First-principles data

We ran PBE0-1/3 on gallium germanium telluride (space group C2/m) (+2.25% strain applied along the [100] axis) and found that its computed VBM–CBM gap is 1.53 eV.
Experimentally, unstrained HgTe (F-43m) has a band gap of 0 eV (a semimetal, at an unstated temperature). We ran MN12-SX on cubic mercury telluride (space group F-43m) (ε_biax = -4.5% in the (001) plane, all other strains zero) and found that its computed VBM–CBM gap is 0.00 eV.
As measured, unstrained WSe2 (2H, P63/mmc) has a band gap of 1.2 eV (bulk, indirect). When 2H-tungsten diselenide (space group P63/mmc) (biaxial ε_∥ = +2.25%, (0001) plane) is calculated with HSE06+D3(BJ), the computed VBM–CBM gap is 1.24 eV.
We ran HSE06 hybrid DFT on Au2HgSiSe2Te2 (space group Fmm2) and found that its computed VBM–CBM gap is 0.21 eV.
When CuAgGa2Br8 (space group C2) is calculated with GGA-PBEsol, the computed VBM–CBM gap is 1.78 eV.
When gallium niobate (space group I-4) (cell parameters taken from GaVO4) is calculated with HSE12, the computed VBM–CBM gap is 6.97 eV.
When LiSi2P3 (space group Imm2) (+1.5% shear deformation between [001] and [100]) is calculated with SCAN+rVV10, the computed VBM–CBM gap is 0.33 eV.
When Nb2VS3 (space group R32) is calculated with PBEsol+DMFT, the computed VBM–CBM gap is 0.00 eV.
When In2GaN3 (space group P-3m1) (+0.75% uniaxial strain along [0001]) is calculated with GW (G0W0@HSE06), the computed VBM–CBM gap is 1.49 eV.
When YPd5Ga (space group P4/mmm) is calculated with r2SCAN+rVV10, the computed VBM–CBM gap is 0.00 eV.
We ran evGW@r2SCAN on Mg4SeTe3 (space group I-42m) (biaxial ε_∥ = +0.8%, (001) plane) and found that its computed VBM–CBM gap is 3.96 eV.
We ran SCAN on NiSi2 (space group P4/mmm) and found that its computed VBM–CBM gap is 0.00 eV.
When Cs3As2Cl9 (space group P-3m1) is calculated with GGA-PBEsol, the computed VBM–CBM gap is 2.41 eV.
We ran r2SCAN+SOC on VPbO2 (space group R-3m) and found that its computed VBM–CBM gap is 0.00 eV.
When HfSSe (space group C2/m) is calculated with r2SCAN+SOC, the computed VBM–CBM gap is 0.75 eV.
When BeCd4Se3Te2 (space group Imm2) (pressure: 1 GPa) is calculated with LAK, the computed VBM–CBM gap is 1.29 eV.
We ran HSE06 hybrid DFT on Be2Zn3CdTe6 (space group P1) and found that its computed VBM–CBM gap is 2.63 eV.
We ran DD-RSH-CAM on RbLiS (space group F-43m) and found that its computed VBM–CBM gap is 4.33 eV.
When Mn3Te4 (space group R-3m) is calculated with HSE06 hybrid DFT, the computed VBM–CBM gap is 0.00 eV.
We ran DFT-LDA on TaAl2 (space group P6/mmm) and found that its computed VBM–CBM gap is 0.00 eV.
We ran MVS on Na2HgCl2Br2 (space group C2) and found that its computed VBM–CBM gap is 3.39 eV.
We ran r2SCAN meta-GGA on Sn3GeO8 (space group Immm) and found that its computed VBM–CBM gap is 1.77 eV.
We ran GGA-PBEsol on K2BaMo2O8 (space group R-3m) (under uniaxial strain of +2% in the [1-100] direction, other dimensions fixed) and found that its computed VBM–CBM gap is 4.44 eV.
We ran HSE06 hybrid DFT on AgScSnO4 (space group I-4) and found that its computed VBM–CBM gap is 3.08 eV.